Simulation summary

SnGe2N4 (space group R3m), +2.4% biaxial strain in the (0001) plane | LAK | calculated E_g^dir: 1.072 eV
AlB5N6 (space group P-6m2, no. 187) | r2SCAN+rVV10 | calculated E_g^dir: 3.881 eV
ordered Ga0.5Al0.5P0.375As0.625 (space group Pm, no. 6) | RPBE | calculated E_g^dir: 1.291 eV
beta-quartz germanium oxide | r²SCAN | calculated E_g^dir: 3.937 eV; vs observed: GeO2 (rutile, P42/mnm): band gap = 4.6 eV (single crystal, spectroscopic ellipsometry)
Al2BiLaO6 (space group I-42m, no. 121), uniaxial [001] strain of -0.5% | GGA-PBEsol | calculated E_g^dir: 2.579 eV
cubic potassium cadmium trifluoride | LDA (VWN) | calculated E_g^dir: 4.219 eV
ordered Sn0.5Ge0.5S0.5Se0.5 (space group Pm, no. 6), (001) plane strained biaxially by +2%, remaining dimensions unchanged | HSE06@PBE | calculated E_g^dir: 1.435 eV
beta-tridymite silicon dioxide | HSE06@PBE | calculated E_g^dir: 7.208 eV; vs observed: SiO2 (P42/mnm): optical gap = 8.75 eV (single crystal, 290 K, optical absorption threshold)
Ti2N2FBr, 2D sheet, biaxially strained in plane by +0.5% | GGA-PBE | calculated E_g^dir: 0.580 eV
Mg2PCl (space group R3m, no. 160), -1.2% (0001) biaxial strain | HSE06@PBE | calculated E_g^dir: 1.008 eV
rubidium lead tribromide (RbPbBr3) (space group Pm-3m, no. 221), at 2 GPa | PW91 | calculated E_g^dir: 1.356 eV
In2Zn3Si3N8 (space group Pm, no. 6), uniaxial [100] strain of -1.5% | DFT-LDA | calculated E_g^dir: 0.797 eV
Li2TaNbO6 (space group R3) | GGA-PBEsol | calculated E_g^dir: 3.490 eV
CdCaAsI (space group Pmm2, no. 25), at 1 GPa | PBE+D3(BJ) | calculated E_g^dir: 1.534 eV
thallium hexachlorostannate (Tl2SnCl6) (space group Fm-3m, no. 225), at 1 GPa | HSE | calculated E_g^dir: 3.590 eV
ordered W0.5Mo0.5S0.5Se1.5 (space group P3m1, no. 156), uniaxial [11-20] strain of +2% | GFN1-xTB (tight binding) | calculated E_g^dir: 0.859 eV
CuAlSSe (space group R3m) | PBEsol+D3(BJ) | calculated E_g^dir: 0.514 eV
ordered Ge0.125Si0.875 (space group C2/m, no. 12), +1.5% (010) biaxial strain | GGA-PBEsol | calculated E_g^dir: 0.437 eV
ordered Sn0.125Si0.875C (space group Pm, no. 6), -1.5% (001) biaxial strain | GGA-PBE | calculated E_g^dir: 1.425 eV
Ti2ZrPb3O9 (space group Pm, no. 6), +0.8% (010) biaxial strain | r²SCAN | calculated E_g^dir: 2.682 eV
ZrCe3O8 (space group C2/c, no. 15), +3.6% (010) biaxial strain | PBE+rVV10L | calculated E_g^dir: 1.750 eV
Ga3AlN4 (space group P3m1) | HSE06@PBE | calculated E_g^dir: 3.623 eV; vs observed: Ga3AlN4 (alloy, P63mc): band gap = 3.95 eV (film, 106 nm, 300 K, spectroscopic ellipsometry)
Ge2SiN4 (space group P2_1/m, no. 11), (010) plane strained biaxially by -2.4%, remaining dimensions unchanged | PBE0@PBE | calculated E_g^dir: 5.399 eV
rutile-type zirconium oxide | GGA-PBE | calculated E_g^dir: 3.665 eV; vs observed: ZrO2 (monoclinic, P21/c): smallest direct gap = 5.3 eV (electron energy loss spectroscopy)
ordered Cd0.5Zn0.5Se0.25S0.25Te0.5 (space group P3m1, no. 156) | HSE | calculated E_g^dir: 1.655 eV
LiAgCl2 (space group R-3m), -1.6% uniaxial strain along [1-100] | HSE06@PBE | calculated E_g^dir: 4.583 eV
sodium orthostannate (Na4SnO4) (space group P-1, no. 2) | revPBE | calculated E_g^dir: 2.320 eV
pseudocubic cadmium indium selenide, -0.5% (001) biaxial strain | HSE06@PBE | calculated E_g^dir: 1.696 eV; vs observed: unstrained CdIn2Se4 (α, P-42m): smallest direct gap = 1.73 eV (absorption edge)
AlIn3O6 (space group R3), +0.8% biaxial strain in the (0001) plane | GGA-PBE | calculated E_g^dir: 1.662 eV
Si2GeO6 (space group C222, no. 21), -1.6% (001) biaxial strain | PBE0@PBE | calculated E_g^dir: 7.360 eV
In4P3As (space group Amm2) | GW (G0W0 from PBEsol) | calculated E_g^dir: 0.807 eV
La2BeSb2S (space group P-6m2, no. 187), same cell size and shape as BeLa2Sb2Se | r²SCAN | calculated E_g^dir: 0.912 eV